{"compound": "ordered Zr0.5Ti0.5N", "space_group": "R-3m", "system": "neutral H interstitial defect (H_i), 32-atom cell, from the pure elements", "method": "DFT (PBE)", "ΔEf [eV]": 1.74}
{"compound": "Pt1 S2", "space_group": "Pa-3", "system": "(111) surface plane, 10.1 Å film", "method": "DFT (PBE)", "electron affinity [eV]": 5.93}
{"compound": "C14 Laves phase ZrRe2", "system": "(10-10) surface plane, 13.7 Å film", "method": "DFT (r2SCAN)", "density of states N(E) averaged over approximately EF ± 0.2 eV [states/eV per atom]": 0.755}
{"compound": "Al2 Ga2 O8 Si1", "space_group": "C2/m", "system": "neutral O monovacancy (V_O) (next to 1 Al and 2 Si), 39-atom cell, from the pure elements", "method": "DFT (LDA)", "remark": "doubtful: it includes the strain energy of another functional's geometry", "ΔEf [eV]": 6.47}
{"compound": "ordered GaSb0.25As0.75", "space_group": "P-43m", "method": "PET-OMAD-S (machine-learned potential)", "bulk modulus K [GPa]": 60}
{"compound": "dhcp Cu", "system": "neutral B interstitial defect (B_i), 36-atom cell, from the pure elements", "method": "SevenNet-l3i5 (machine-learned potential)", "ΔEf [eV]": 1.67}
{"compound": "CsCl-type PdCu", "system": "(110) surface plane, 6.4 Å film", "method": "MACE-MPA-0 (machine-learned potential)", "surface energy [J m⁻²]": 1.33}
{"compound": "O4 Pb1 Sn3", "space_group": "P4mm", "system": "ultrathin sheet, 3 layers", "method": "HSE06@PBE", "theoretical smallest direct gap [eV]": 1.090}
{"compound": "Ge1 Ni1 Pd1", "space_group": "P4/nmm", "method": "DFT (PBE)", "cell parameter a [Å]": 3.637, "cell length c [Å]": 6.297, "expt.": "a = 3.595, c = 6.272 Å (PbFCl type, X-ray diffraction)"}
{"compound": "Co1 Mn1 Ni1 Pt1", "system": "film with its surfaces parallel to the (110) planes, about 8 Å thick (on the ordered crystal's own axes), with W for the outermost Mn", "method": "DFT (r2SCAN)", "magnetization M [μB per atom]": 0.97}
{"compound": "S5 Se1 Zn6", "space_group": "Cm", "system": "neutral Se on the S site (Se_S) (site 2 of 5), 24-atom cell", "method": "HSE06@PBE", "theoretical largest gap near EF [eV]": 2.816, "theoretical E_LUMO − E_HOMO [eV]": 2.816}
{"compound": "ordered Hg0.8Zn0.2Te", "space_group": "Imm2", "system": "(100) surface plane, 4.5 Å film", "method": "optB88-vdW", "ionisation energy [eV]": 5.18}
{"compound": "KBiS2", "space_group": "R-3m", "system": "(11-20) surface, 6.2 Å film", "method": "HSE06@PBE", "theoretical VBM–CBM gap [eV]": 1.44, "expt.": "KBiS2 (R-3m): optical gap 1.55 eV (at room temperature, by diffuse reflectance, on a powder)"}
{"compound": "AlGa3Sb4", "space_group": "P-43m", "system": "Ge substituting for Sb, 25% Ge", "method": "DFT (PBE)", "cell parameter a [Å]": 6.107, "mean dopant-site bond length (CN = 4) [Å]": 2.514}
{"compound": "As12 Ir2 La1 Mn2", "space_group": "C2/m", "method": "hybrid DFT (HSE06)", "maximum site-projected spin moment [Bohr magnetons]": 1.486}
{"compound": "TaNbC2", "space_group": "P-6m2", "system": "(11-20) surface, 6.0 Å film", "method": "DFT (PBE)", "density of states N(E) averaged over approximately EF ± 0.2 eV [states/eV per atom]": 0.428}
{"compound": "K2NiF4-type Ba2ZrS4", "system": "(100) surface plane, 9.9 Å film", "method": "DFT (PBEsol)", "surface energy [J m⁻²]": 0.46}
{"compound": "ScPb2TaO6", "space_group": "Amm2", "system": "Sb substituting for Pb, 1 in 6", "method": "DFT (r2SCAN)", "substitution energy E_sub [eV]": 2.12}
{"compound": "InGaS2", "space_group": "R3m", "system": "neutral In vacancy, 28-atom cell", "method": "PBE+D3(BJ)", "average outward displacement of the defect's nearest neighbors [Å]": 0.214, "maximum host-atom displacement [Å]": 1.500}
{"compound": "CdTeMoO6", "space_group": "P-421m", "method": "PET-OMAD-S+D3(BJ) (machine-learned potential)", "mean atomic volume [Å³ per atom]": 13.5, "expt.": "volume 14.07 Å³/atom (293 K, diffraction)"}
{"compound": "ordered Mg0.5Hg0.25Zn0.25O", "space_group": "Amm2", "system": "neutral Mg monovacancy (V_Mg), 32-atom cell", "method": "WC", "M_tot per cell [Bohr magnetons]": 2, "maximum site-projected spin moment [Bohr magnetons]": 0.341}
{"compound": "Nb1 O4 V1", "space_group": "F222", "method": "DFT (r2SCAN)", "density of states N(E) averaged over approximately EF ± 0.4 eV [states/eV per atom]": 0.390, "spin polarization near the Fermi level [%]": 91.33, "maximum site-projected spin moment [Bohr magnetons]": 1.813}
{"compound": "Cu1 O2 Sn1", "space_group": "P4mm", "system": "ultrathin sheet, 1 layer", "method": "vdW-DF", "remark": "doubtful", "density of states N(E) averaged over approximately EF ± 0.2 eV [states/eV per atom]": 0.254}
{"compound": "wurtzite BP", "system": "(10-10) surface plane, 8.3 Å film", "method": "WC", "electron affinity [eV]": 4.25}